Simulation summary

Compound, Space group, System, Functional, Remark, Result, experimental value
trigonal Mg₂SrS₃, P3̄m1, -, WC, -, formation energy -1.79 eV per atom, -
monoclinic YSc₃Al₄Pb₄, Cm, on the lattice of YSc3Al4Ge4, HSE06, -, DOS near EF (about ±0.4 eV) 0.276 states/eV per atom, -
trigonal CaMg₂As₂, P3̄m1, -, HSE06, -, computed band gap 1.93 eV, -
PtAgCu3, R3m, -, r²SCAN, without LO-TO splitting, ω_max(Γ) 246 1/cm, -
orthorhombic MnGa, Cmcm, -, r²SCAN+rVV10, -, volume 14.4 Å³/atom, -
orthorhombic LaAt₃, Cmcm, -, HSE06+D3(BJ), -, bulk modulus K 24 GPa, -
rhombohedral KLi₂Cu₃P₂, R3̄m, -, r²SCAN, without LO-TO splitting, ω_max(Γ) 399 1/cm, -
SnSi7, P-4m2, -1% biaxial strain in the (001) plane, GGA-PBEsol, -, energy difference ΔE with respect to the unstrained lattice 2.102 meV atom⁻¹; half-trace of the in-plane stress tensor (compression negative) -1.542 GPa, -
tetragonal HfPdCuGa₂, I4̄m2, -, GGA-PBEsol, -, volume 15.7 Å³/atom, -
tetragonal Rh₃CuIn₄, P4/mmm, -, GGA-PBEsol, without LO-TO splitting, ω_max(Γ) 189 1/cm, -
orthorhombic RbMgAuTe₂, Cmme, -, SOGGA, without LO-TO splitting, ω_max(Γ) 286 1/cm, -
NiAs-type IrSn, -, at 6 GPa, HSE06, -, DOS near EF (about ±0.2 eV) 0.278 states/eV per atom; ⟨vF⟩ 10.84 10⁵ m/s, -
elpasolite Rb2NaAlF6, Fm-3m, -, GGA-PBEsol, -, "lowest q = 0 optical phonon frequency ν_opt (minus sign if imaginary) 94.94 1/cm; isotropic average of the lattice thermal conductivity tensor at room temperature 2.166 W/m-K; isotopically pure lattice thermal conductivity κ_pure at room temperature, averaged over x, y and z 2.171 W/m-K", -
Zn4SeS3F4, P1, -, r²SCAN, -, static k value 5.4, -
β-tin Ge, I4₁/amd, -, HSE06, -, computed band gap 0.00 eV, -
tetragonal BaGa₂Te₄, P4/nbm, -, PET-OMAD-S (machine-learned potential), -, C44 13.56 GPa; highest zone-center phonon frequency of the computed cell 222.5 1/cm; Poisson's ratio from the Hill-averaged bulk and shear moduli 0.256; polycrystalline longitudinal sound velocity 2.706 km/s; polycrystalline shear wave velocity 1.549 km/s; Debye temperature ΘD from the average sound velocity 158.9 K, -
tetragonal RhNiZn₂, I4/mmm, -, SOGGA, -, DOS near EF (about ±0.4 eV) 0.435 states/eV per atom, -
beta-TaNO, -, "+2% biaxial strain in the (001) plane, other dimensions held", r²SCAN+D3(BJ)-ATM, -, computed minimum direct band gap 2.515 eV, "unstrained TaNO (P21/c): smallest direct gap 2.67 eV (powder, optical)"
rhombohedral YSc₂AlO₆, R3, -, HSE06, -, computed band gap 6.12 eV, -
tetragonal YMn₂Ga₂, I4/mmm, -, GGA-PBEsol, not the ground state, volume 16.6 Å³/atom, -
tetragonal ZrMoN, P4/nmm, -, GGA-PBEsol, -, DOS near EF (about ±0.2 eV) 0.424 states/eV per atom; GH 146.2 GPa; aggregate Young's modulus Y (VRH) 370.0 GPa; C11 470.7 GPa; C12 163.6 GPa; C13 152.7 GPa, -
trigonal ZrTiN₂, P3̄m1, -, GGA-PBEsol, -, DOS near EF (about ±0.2 eV) 0.335 states/eV per atom, -
HfIn2, P4/mmm, -, HSE06, -, bulk modulus K 74 GPa, -
orthorhombic AlAsO₄, Cmmm, -, LDA, -, volume 8.9 Å³/atom, "AlAsO4 (P3121): volume 13.63 Å³/atom (293 K, diffraction)"
tetragonal V₆Mn₄CoPd, I4/mmm, -, r²SCAN, doubtful, magnetization M 0.07 μB per atom, -
monoclinic Ba₂ZnO₂I₂, C2/m, -, GGA-PBEsol, -, Debye temperature ΘD from the average sound velocity 192.9 K, -
Hf2V3Ni, R-3m, -, optB88-vdW, -, formation energy -0.18 eV per atom, -
monoclinic KLa₂NbO₆, C2/m, "+3% biaxial strain in the (010) plane, other dimensions held", GGA-PBEsol, -, lowest q = 0 optical phonon frequency ν_opt (minus sign if imaginary) 79.44 1/cm, -
Li2AuAs, Cmcm, -, r²SCAN, without LO-TO splitting, ω_max(Γ) 387 1/cm, -
rhombohedral SrCu, R3̄m, -, r²SCAN, without LO-TO splitting, ω_max(Γ) 174 1/cm, -
rhombohedral SrBi₂SnO₆, R3, at 4 GPa, GGA-PBEsol, -, static k value 31.5, -
Ba3CaFe2Se9, P3m1, -, GGA-PBEsol, not the ground state, formation energy -1.01 eV per atom, -